compound; symmetry; system; lab value; method; remark; result
Gd3Ga2; P4/mbm; -; Gd3Ga2 (I4/mcm): volume = 25.62 Å³/atom (diffraction); r²SCAN; -; volume 26.0 Å³/atom
MgThF6; Fm-3m, no. 225; -; -; PBE0; -; density 4.09 g/cm³
CsSnSb; Imm2; -; -; HSE; -; theoretical least direct gap 1.27 eV
RhAl2; Fm-3m, no. 225; -; -; r²SCAN; -; "shear modulus 39 GPa; Young's modulus 107 GPa"
TlNiF3; P63/mmc, no. 194; -; TlNiF3 (6H, P63/mmc): saturation moment per atom = 0.084 μB (77 K); GGA-PBE; -; net magnetic moment 0.00 μB/atom
CuScS2; P1; -; CuScS2 (P3m1): smallest direct gap = 2.3 eV (optical absorption); r²SCAN; -; theoretical least direct gap 1.62 eV
Na2CaCuF7; Imma, no. 74; -; -; r²SCAN; -; formation energy -2.85 eV/atom
BaFeCl5; C2/c, no. 15; -; -; r²SCAN; -; formation energy -1.83 eV/atom
Sr2SbI; P63/mmc, no. 194; -; -; r2SCAN+rVV10; -; volume 39.5 Å³/atom
HgS2O7; P21, no. 4; -; -; HSE; -; theoretical band gap 4.49 eV
Mn3CrS4; C2/c; -; -; r²SCAN; -; "density 4.26 g/cm³; energy above competing phases 58 meV/atom; cohesive energy 4.14 eV/atom; states at Fermi level 0.04 per eV per atom"
FeRuO4; Cmmm, no. 65; -; -; r2SCAN+U; -; "density 5.82 g/cm³; energy above competing phases -12 meV/atom; states at Fermi level 0.13 per eV per atom"
LuZrNi2Sn2; R3m, no. 160; -; -; r²SCAN; -; volume 19.9 Å³/atom
ThSbSe; P4/nmm, no. 129; -; -; r²SCAN; -; "density 8.89 g/cm³; states at Fermi level 0.43 per eV per atom"
RbAlGe2O6; C2; -; -; HSE; -; theoretical band gap 5.57 eV
ZnMnO3; R-3; -; -; GGA-PBE; -; "largest atomic moment 2.39 μB; magnetisation 0.00 T; lead of parallel spins over the best other order -9 meV per magnetic atom"
KNiF4; P-62m, no. 189; -; -; r2SCAN+U; -; volume 14.0 Å³/atom
Rb2CuCl6; C2/c, no. 15; -; -; r²SCAN; -; volume 32.1 Å³/atom
BaYFe4O8; P1; -; -; r2SCAN+U; -; net magnetic moment 0.07 μB/atom
LuVO3 perovskite; -; -; -; r2SCAN+U; -; net magnetic moment 0.40 μB/atom
Mn2PtO6; C2/m, no. 12; -; -; r²SCAN; the magnetic order is undecided; net magnetic moment 0.00 μB/atom
KNaTe; Pnma, no. 62; -; -; GGA-PBE; -; "density 3.02 g/cm³; energy above competing phases -27 meV/atom; cohesive energy 2.47 eV/atom"
Ni5O8; C2/m, no. 12; -; -; r²SCAN; -; "density 5.77 g/cm³; energy above competing phases 24 meV/atom; cohesive energy 4.56 eV/atom"
LaCo3Ni2; P6/mmm, no. 191; compare: mixture; -; RPBE; -; band gap in RPBE 0.00 eV